ordered Si$_{1.25}$Ge$_{1.75}$N$_4$ (P1), O atom occupying a N lattice site (ON) (site 10 of 16), 1 in 16 / GGA-PBE / substitutional energy -0.37 eV
(010) ordered Ge$_{0.5}$Si$_{0.5}$O$_2$ surface (Cmmm), 9.2 Å film / HSE06@PBE / CBM depth below vacuum 4.96 eV
ordered Ta$_{0.5}$Nb$_{0.5}$Se$_4$ (P422) / DFT-LDA / density of electronic states g(E) within roughly 0.2 eV on either side of the Fermi level 0.264 states/eV per atom
ordered Mg$_{0.5}$Zn$_{0.5}$O (Cm), Cu atom occupying a Zn lattice site (CuZn), under -1.5% of biaxial strain in the (10-10) plane ({211} on the underlying cubic axes), 1 in 9 / GGA-PBEsol / cell spin magnetic moment 1 Bohr magnetons / maximum atom-resolved spin moment 0.560 Bohr magnetons
ordered InAs$_{0.25}$P$_{0.75}$ (P-43m) / GGA-PBE / ΔH$_f$ -0.23 eV atom⁻¹
(11-20) ordered In$_{0.25}$Ga$_{0.75}$Sb surface (R3m), 4.5 Å film / DFT-LDA / VBM depth below vacuum 4.95 eV
(11-20) GdLiSe$_2$ surface (R-3m), 4.1 Å film / GGA-PBEsol / net spin moment 1.75 μ_B/atom
(100) ordered In$_{0.5}$Ga$_{0.5}$As$_{0.5}$Sb$_{0.5}$ surface (Pmm2), 19.7 Å film / HSEsol / VBM depth below vacuum 5.00 eV
gold(I) sulfate (Au$_2$SO$_4$) (Fddd), sheet, 2 layers / HSE06 hybrid DFT / theoretical smallest direct gap 3.075 eV
Cd2Hg3Se2Te3 (Imm2), (100) surface, 6.8 Å film / MACE-MPA-0 (machine-learned potential) / surface energy 0.15 J/m^2
ThTi2O6 (C2/m) / GGA-PBEsol / V/N 12.7 Å³ per atom; vs measured: volume 12.84 Å³/atom (diffraction)
Fe (I4/mmm), Ni substituting for Fe, under +3% of biaxial strain in the (001) plane, 6.25% Ni / GGA-PBE / density of electronic states g(E) within roughly 0.4 eV on either side of the Fermi level 0.927 states/eV per atom / spin polarization P close to the Fermi level -4.35 % / cell spin magnetic moment 37.17 Bohr magnetons / maximum atom-resolved spin moment 2.476 Bohr magnetons
Si$_3$CGe$_2$ (P3m1), P atom occupying a Ge lattice site (PGe) (site 2 of 2), 12.5% P / DFT-LDA / density of electronic states g(E) within roughly 0.4 eV on either side of the Fermi level 0.164 states/eV per atom
Bi$_3$SbS$_3$Te$_3$ (Cm) / PET-OMat-S (machine-learned potential) / ΔH$_f$ -0.22 eV atom⁻¹
NbSSe (R3m), sheet, 1 layer / optB88-vdW / density of electronic states g(E) within roughly 0.2 eV on either side of the Fermi level 0.924 states/eV per atom
WRe$_2$O$_9$ (P-3m1) / DFT-LDA (remark: doubtful) / average nearest-neighbor distance 1.875 Å / lattice constant a 5.320 Å / lattice parameter c 6.523 Å / average nearest-neighbor distance around Re (CN = 6) 1.874 Å
Zn$_2$MgTe$_3$ (P3m1), P atom occupying a Te lattice site (PTe) (next to 1 Mg and 3 Zn), 8.33% P / PBEsol+D3(BJ) / theoretical maximum bandgap in the neighbourhood of the Fermi energy 1.266 eV / theoretical occupied-unoccupied gap 0.000 eV
Ti4GeSi7 (C2), Zr substituting for Ti (site 2 of 3), 1 in 8 / GGA-PBE / substitutional energy 0.14 eV
Ga2B4GeP5 (Cm), close pair / GGA-PBEsol (remark: doubtful) / pair interaction energy (negative = attractive) -0.372 eV
(11-20) ZrNbN$_2$ surface (P-6m2), 9.1 Å film / GGA-PBE (remark: doubtful: it includes the strain energy of another functional's geometry) / surface energy 2.48 J/m^2
ordered Ta$_{0.5}$Nb$_{0.5}$S$_{0.5}$Se$_{1.5}$ (P3m1), Bi atom occupying a Se lattice site (BiSe) (site 2 of 6), 1 in 18 / PBE+D3(BJ) / substitutional energy 1.51 eV
Ca3NAs (Pnma), (001) surface, 10.0 Å film / PBEsol+D3 (remark: doubtful: it includes the strain energy of another functional's geometry) / surface energy 1.22 J/m^2
In$_3$PAs$_2$ (P3m1) / PET-OMAD-S (machine-learned potential) / V/N 27.3 Å³ per atom
MnP-type CrP (Pnma), (001) surface, 11.9 Å film / r2SCAN meta-GGA (remark: doubtful: it includes the strain energy of another functional's geometry) / surface energy 1.46 J/m^2
CaAs$_2$O$_6$ (P-31m) / PBE+D3 / V/N 12.1 Å³ per atom
1T-HfSe2 (P-3m1), sheet, 5 layers / GGA-PBE / CBM depth below vacuum 5.13 eV
stishovite (SiO2) (P42/mnm), (110) surface, 8.9 Å film / HSE06@PBE / CBM depth below vacuum 3.52 eV; vs measured: SiO2 (phase not stated): electron affinity 0.9 eV
ordered Ga$_{0.5}$Al$_{0.5}$N (P3m1) / r²SCANh / theoretical maximum bandgap in the neighbourhood of the Fermi energy 4.128 eV / theoretical occupied-unoccupied gap 4.128 eV
(110) cubic aluminum phosphide surface, 9.7 Å film / GGA-PBE / surface energy 0.90 J/m^2
Cd$_2$MgPAs (P3m1), neutral missing Cd atom (VCd) (next to 3 As, 3 Cd and 1 P), 30-atom cell / WC / maximum atom-resolved spin moment 0.002 Bohr magnetons
C15 Ir$_2$Ca, Ni atom occupying an Ir lattice site (NiIr), 1 in 16 / revTPSS (remark: doubtful: it includes the strain energy of another functional's geometry) / substitutional energy 0.12 eV
HfMoO5 (Pmn21), (100) surface, 5.7 Å film / GGA-PBEsol / CBM depth below vacuum 4.54 eV